Simulation summary

Crystal  Space group  Case  Method  Remark  Theoretical bandgap [eV]  observed
SrMg2FeH8  P-3m1, #164  (10-10) surface plane, 3.9 Å thick  DFT-HSE06  doubtful  3.8  -
ZrTiO4  I-4m2, #119  -  DFT-HSE06  -  3.8  ZrTiO4 (alloy, Pbcn): band gap 3.65 eV (diffuse reflectance at room temperature)
CdZnSe2  P3m1, #156  (11-20) surface plane, 6.1 Å thick  r2SCAN+D4  -  2.5  bulk CdZnSe2 (alloy, F-43m): band gap 2.1 eV (experimental value quoted from Adachi's 2009 compilation)
HfNbCrN3  P3m1  (11-20) surface, 6.3 Å film  DFT-PBE  doubtful  0.0  -
MgTaNbO6  P-421m, #113  -  DFT-HSE06  -  3.9  -
Nb4N5  I4/m, #87  -  DFT (LDA)  -  0.0  -
MgSnGeSiN4  P1, #1  -  PBE0@PBE  -  3.1  -
HfPtSi  Pnma, #62  (001) surface plane, 11.3 Å thick  revPBE  -  0.0  -
Cu2InAlO4  P-3m1  (10-10) surface, 5.3 Å film  DFT-PBEsol  -  0.7  -
CsBiF6  R-3, #148  (11-20) surface plane, 12.4 Å thick  HSE06@PBE  -  5.0  -
AgBiS2  R-3m  -  DFT-HSE06  -  1.8  AgBiS2 (phase not stated): optical gap 0.9 eV (reflectivity)
C2Si  P3m1, #156  -  HSE03  -  2.0  -
cubic SrTiO3  Pm-3m, #221  -  PBE0  -  4.1  band gap 3.2 eV (298 K)
ZnGeHfSnO6  R3, #146  -  r2SCAN0  -  4.1  -
Hf2ZrSe4S2  -  2D sheet  HSE06@PBE  -  1.4  -
PbTe  P63/mmc, #194  (010) surface plane, 11.6 Å thick  revTPSS  -  0.5  bulk PbTe (rock salt, Fm-3m): band gap 0.19 eV (4 K, earlier experiment)
PdAg2  C2/m  (100) surface, 6.9 Å film  DFT-PBEsol  -  0.0  -
HfSn2Se6  C2/m, #12  2D sheet, 1-layer slab  PBE0@PBE  -  1.7  -
OsSe2  -  (001) surface slab, thickness of about 9 Å, with substitution of the outermost Se by S  DFT-PBEsol  -  0.2  -
MgSnSTe  R3m, #160  (11-20) surface plane, 6.1 Å thick  DFT (LDA)  -  1.4  -
Mg2ZnO3  P-3m1  (11-20) surface, 6.0 Å film  DFT-HSE06  -  2.8  -
NaBiSO  I41md, #109  -  DFT-r2SCAN  -  0.6  -
Cd2SSe  P3m1  (11-20) surface, 8.4 Å film  DFT (LDA)  -  1.6  -
wurtzite CdS  -  -  DFT-r2SCAN  -  1.6  band gap 2.4 eV (295 K)
Cs2Pb2Br3Cl3  Fmmm, #69  -  PBE+D3(BJ)  -  1.6  CsPbBr1.5Cl1.5 (alloy, Pnma): band gap 2.72 eV
InAsSb2Se2Te4  Imm2, #44  -  LAK  -  0.0  -
NiPt  R-3m, #166  (11-20) surface plane, 9.4 Å thick  DFT (LDA)  -  0.0  bulk Pt0.5Ni0.5 (alloy, disordered fcc, Fm-3m): band gap 0 eV (a metal, no gap)
2H-WTe2  -  2D sheet, thickness of 4 layers  vdW-DF2  -  1.0  WTe2 (Pmn21): band gap 0.07 eV (nanostructure, 1 layer, micro-focus laser ARPES at 30-40 K)
TiPtSi  Pnma  (010) surface, 3.8 Å film  HSEsol  -  0.2  -
ZnBi2Te4  R-3m  sheet, 2 layers  PW91  -  0.4  -
NaNO2  Imm2, #44  (100) surface plane, 7.1 Å thick  HSE06@PBE  -  4.4  bulk NaNO2 (Imm2): optical gap 3.14 eV (293.15 K, optical absorption edge)
rock salt ZnO  -  (110) surface plane, 9.1 Å thick  PBE+D3(BJ)  doubtful: so small a gap may close between the k-points  0.0  bulk ZnO (phase not stated): band gap 3.35 eV (bulk, listed as optical band gap)